Nb₃Ru₄Cu(100) (I4/mmm), 11.0 Å thin film by N12 => computed E_gap 0.00 eV
Ba₂RhNi₂(101̄0) (R3̄m), 3.7 Å thin film by DFT-PBEsol (remark: doubtful: a label or description may not fit the structure that was computed) => electronic density of states near the Fermi level (within about 0.2 eV) 1.166 states/eV per atom, spin polarization near the Fermi level -17.43 %, highest spin moment of any atom 0.420 Bohr magnetons
FeAlGe (I4mm), neutral Ge-on-Fe antisite, cell size N_atoms = 27 by DFT-r2SCAN => average outward breathing displacement of the defect's nearest neighbours 0.068 Å, maximum host-atom displacement 0.219 Å
Ca₃Zn₂Si₄(110) (C2/m), 7.7 Å thin film by DFT (LDA) (remark: doubtful: it includes the strain energy of another functional's geometry) => surface energy γ 1.23 J/m2
anti-CdI2-type dititanium monoxide (P3̄m1), Bi on the Ti site, 1 of 18 replaced by PBEsol+DMFT => maximum PM-phase persistent d-shell moment 0.161 Bohr magnetons, maximum equal-time d-shell moment 1.596 Bohr magnetons
CaMg₂Cu₄ (I4/mmm) by DFT-PBEsol (remark: without LO-TO splitting) => highest Γ-point phonon frequency 418 1/cm
Ni₂Sn (P6₃/mmc), Al on the Ni site (11-fold site), 1 of 24 replaced by DFT-r2SCAN => length of lattice vector a 4.267 Å, c lattice constant 5.255 Å, average distance from the impurity site to the 11 nearest atoms 2.650 Å, atomic volume change ΔΩ/Ω_0 1.604 %
BaNi4O8 (R-3m), Mg substituting for Ni (site 2 of 2), 1 in 8 by PBEsol+DMFT (remark: doubtful: the cells may differ in a second way, such as a distortion that only some of them made, so their differences needn't come from the stated change) => maximum PM-phase persistent d-shell moment 0.949 Bohr magnetons, maximum equal-time d-shell moment 1.381 Bohr magnetons
ZrTe (P-6m2), W substituting for Zr, 1 in 18 by DFT-r2SCAN => electronic density of states near the Fermi level (within about 0.4 eV) 0.374 states/eV per atom
CoPd₄Ni₃(112̄0) (P3m1), 6.6 Å thin film by DFT-HSE06 => electron work function 4.43 eV
MnFe₃PtPd, thin film exposing the (110) face, around 8 Å in thickness, indices relative to the ordered structure's axes by vdW-DF2 (remark: doubtful) => electronic density of states near the Fermi level (within about 0.2 eV) 1.151 states/eV per atom, spin polarization near the Fermi level -29.27 %, highest spin moment of any atom 3.115 Bohr magnetons
SrNi₂P₂(100) (I4/mmm), 3.9 Å thin film by DFT-HSE06 => computed E_gap 0.49 eV [experiment: bulk SrNi2P2 (Immm): band gap 0 eV (a metal, no gap)]
Ba₂Bi₅As (Cm) by GAM => electronic density of states near the Fermi level (within about 0.4 eV) 0.333 states/eV per atom
MnGa2O4 (I-4), neutral Ga vacancy (site 1 of 2), 35-atom cell by DFT-PBEsol => computed largest gap near E_F 0.226 eV, computed HOMO-LUMO gap 0.000 eV
Ta₅W₆Mo(001) (Immm), 13.5 Å thin film by HSEsol => electronic density of states near the Fermi level (within about 0.2 eV) 0.578 states/eV per atom
BaZn₅ (Cmcm), La on the Ba site, 1 of 4 replaced by DFT-r2SCAN => electronic density of states near the Fermi level (within about 0.4 eV) 0.355 states/eV per atom
Ti₂AlC MAX phase, Nb on the Ti site, 1 of 16 replaced by TM => electronic density of states near the Fermi level (within about 0.4 eV) 0.388 states/eV per atom
AuSb₂S₂ (P1̄), Ni on the Au site, 1 of 6 replaced by DFT-HSE06 => electronic density of states near the Fermi level (within about 0.4 eV) 0.181 states/eV per atom
InHS (P1̄), Cl on the S site, 1 of 8 replaced by HSE06+D3(BJ) (remark: doubtful: it includes the strain energy of another functional's geometry) => substitution energy E_sub 0.99 eV
delta-Pd₂Al₃(112̄0) (P3̄m1), 6.3 Å thin film by DFT (LDA) => electron work function 4.82 eV
MgSiPAs(010) (Cc), 12.4 Å thin film by DFT-r2SCAN => VBM depth below vacuum 5.48 eV
scheelite-type LiBiF₄(101), 14.3 Å thin film by DFT-r2SCAN => computed E_gap 5.51 eV
Ag₂SnSiTe₄ (Fmm2), Cu on the Sn site, 1 of 4 replaced by DFT-PBEsol => electronic density of states near the Fermi level (within about 0.4 eV) 0.231 states/eV per atom
Sb₂SeTe₂, neutral Sb monovacancy (next to 2 Se and 4 Te) in a sheet, relative to the pure elements, supercell of 20 atoms by rVV10 (remark: doubtful: it includes the strain energy of another functional's geometry) => E_form 1.82 eV